{"compound": "Li2SnF6", "space_group": "No. 162", "method": "r2SCAN", "remark": "without LO-TO splitting", "highest-frequency Γ mode without LO–TO splitting [1/cm]": 572}
{"compound": "NaGa4", "space_group": "No. 139", "method": "r2SCAN", "density of states N(E) averaged over approximately E_F ± 0.2 eV [states/eV per atom]": 0.183}
{"compound": "Sn3SiO8", "space_group": "No. 12", "method": "PBE", "atomic volume [Å^3/atom]": 11.3}
{"compound": "Ba2NiMoSe6", "space_group": "No. 225", "system": "3 GPa", "method": "SevenNet-0 (machine-learned potential)", "atomic volume [Å^3/atom]": 24.7}
{"compound": "AgNaBeF4", "space_group": "No. 173", "method": "r2SCAN", "atomic volume [Å^3/atom]": 13.2}
{"compound": "B1 SrSe", "system": "uniaxial strain ε = -2.4% along [001]", "experiment": "unstrained SrSe (Fm-3m): smallest direct gap = 4.47 eV (single crystal, optical spectra)", "method": "PBE+D3(BJ)", "calculated minimum direct energy gap [eV]": 2.681}
{"compound": "ferroelectric LiTaO3", "experiment": "volume = 10.56 Å³/atom (diffraction)", "method": "PBEsol", "atomic volume [Å^3/atom]": 10.5}
{"compound": "Ga2PSb", "space_group": "No. 160", "method": "LDA", "density of states N(E) averaged over approximately E_F ± 0.2 eV [states/eV per atom]": 0.042}
{"compound": "Nb2SeTe3", "system": "isolated sheet", "method": "PBEsol", "formation energy from the elements [eV atom⁻¹]": -0.52}
{"compound": "PbGe3SSe3", "space_group": "No. 6", "method": "PBEsol", "electron effective mass [m0]": 0.31}
{"compound": "CdHgO2", "space_group": "No. 123", "method": "PBEsol", "lattice constant a [Å]": 3.385, "unit cell dimension c [Å]": 4.772, "density [g cm⁻³]": 10.48, "mean nearest-neighbor separation [Å]": 2.386, "shortest Cd–X distance (X in the first shell) [Å]": 2.386, "distance from Cd to its farthest first-shell neighbor [Å]": 2.393}
{"compound": "Hf3W2N5", "space_group": "No. 166", "method": "rSCAN", "density of states N(E) averaged over approximately E_F ± 0.2 eV [states/eV per atom]": 0.382}